Simulation summary

## Ni4MgO8 (#166)
DFT-PBEsol results
formation energy: -1.12 eV/atom

## Hf5CN4 (#87)
DFT-PBE results
remark: doubtful: it includes the strain energy of another functional's geometry
formation energy: -1.65 eV/atom

## BaZrAu4Al4 (P4mm)
DFT-PBE results
formation energy: -0.53 eV/atom

## MoTiSi4 (#38)
PET-OMat-S (machine-learned potential) results
formation energy: -0.36 eV/atom

## TaZrSiGe (#25)
DFT (LDA) results
formation energy: -0.43 eV/atom

## InScN2 (#59)
MS2 results
formation energy: -0.92 eV/atom

## Nb5SiC6 (P31m)
DFT-PBEsol results
formation energy: -0.24 eV/atom

## GaInNSb (#160)
DFT-PBEsol results
formation energy: 0.10 eV/atom

## ZrGeSi2O8 (P3m1)
DFT-PBEsol results
formation energy: -2.54 eV/atom

## Ni2FeMn (#47)
PET-OMat-S (machine-learned potential) results
formation energy: -0.03 eV/atom

## TiZrSr2O6 (#38)
r2SCAN+rVV10 results
remark: doubtful: it includes the strain energy of another functional's geometry
formation energy: -3.58 eV/atom

## GePb2 (I-4m2)
r2SCAN+rVV10 results
formation energy: 0.27 eV/atom

## HfZrC2 (Cm)
PET-OMAD-S (machine-learned potential) results
formation energy: -0.97 eV/atom

## AuPtFe6 (#123)
DFT-PBE results
remark: doubtful: it includes the strain energy of another functional's geometry
formation energy: 0.00 eV/atom

## TaNaO3 (#161)
DFT (LDA) results
remark: doubtful: it includes the strain energy of another functional's geometry
formation energy: -3.08 eV/atom
experiment: TaNaO3 (orthorhombic perovskite, Pnma): formation enthalpy -1378 kJ/mol (powder, 298 K, oxide melt solution calorimetry with thermochemical cycle)

## PdCo2RuSi8 (#47)
DFT-r2SCAN results
formation energy: -0.35 eV/atom